crystal  space group  case  functional  result  experimental value
monoclinic niobium manganese lead silicide NbMnPb2Si2  C2/m, no. 12  -  DFT (PBEsol)  formation energy 0.24 eV/atom  -
potassium bismuth chloride KBiCl4  -  2D slab  HSE06@PBE  calculated band gap 3.65 eV  -
rhombohedral zirconium titanium chromium nitride ZrTi2Cr2N5  R3m, no. 160  -  DFT (PBEsol)  net magnetic moment 0.43 μB/atom  -
orthorhombic GeBi2Se2Te2  Imm2, no. 44  -  DFT (PBEsol)  formation energy -0.13 eV/atom  -
half-Heusler PdScSb  -  -  DFT (PBEsol)  density 7.285 g/cm³; mean distance to the nearest neighbour 2.724 Å; lattice constant a 6.292 Å; mean distance from the Pd site to its 8 nearest neighbours 2.724 Å  -
monoclinic BaHgPb intermetallic  C2/m, no. 12  (001) in-plane biaxial strain of +1.5%  DFT (r2SCAN)  longest distance from Pb to its first shell of neighbours 3.317 Å; strain normal to the (001) plane -0.758 %  -
monoclinic platinum palladium nickel germanide PtPdNi2Ge4  Pm, no. 6  -  PW91  density of states within about 0.2 eV of the Fermi level 0.306 states/eV per atom  -
In5Ga3Se8  P3m1  +3.6% shear strain between [0001] and [1-100]  rev-vdW-DF2  energy relative to the unstrained cell 0.998 meV/atom; shear stress 0.297 GPa  -
In2NTe  R-3m  -  PET-OMat-S (machine-learned potential)  volume 21.0 Å³/atom  -
monoclinic lead tungsten selenide PbWSe4  P2/m, no. 10  -  rev-vdW-DF2  density 7.949 g/cm³; mean distance to the nearest neighbour 2.596 Å; lattice constant a 5.736 Å; lattice constant b 3.525 Å; lattice constant c 7.341 Å; β of the conventional cell 95.85 °  -
cubic Pt2CuHg intermetallic  Fm-3m, no. 225  -  DFT (PBEsol)  formation energy 0.03 eV/atom  -
trigonal ZnCdSSe  P3m1, no. 156  (0001) in-plane biaxial strain of +2%  GW (G₀W₀@PBE)  calculated smallest direct gap 1.309 eV  Cd0.5Zn0.5S0.5Se0.5 (wurtzite, P63mc): band gap = 2.45 eV (film, 300 K, optical transmission)
ilmenite-type NiMnO3  -  (11-20) in-plane biaxial strain of -1.6%  DFT (PBEsol)  strain normal to the (11-20) plane 1.314 %  -
B2 RuTi  -  (110) in-plane biaxial strain of -0.8%  DFT (PBEsol)  lowest optical phonon at the zone centre (negative if imaginary) 229.8 cm⁻¹  -
Zr3Mo3GaSn  R3  at 6 GPa  DFT (PBEsol)  change in volume -3.464 %  -
orthorhombic titanium tungsten silicide TiWSi4  Amm2, no. 38  (001) in-plane biaxial strain of -3.6%  DFT (PBE)  density of states within about 0.2 eV of the Fermi level 0.565 states/eV per atom; energy relative to the unstrained cell 26.91 meV/atom; mean in-plane stress, positive in tension -7.367 GPa  -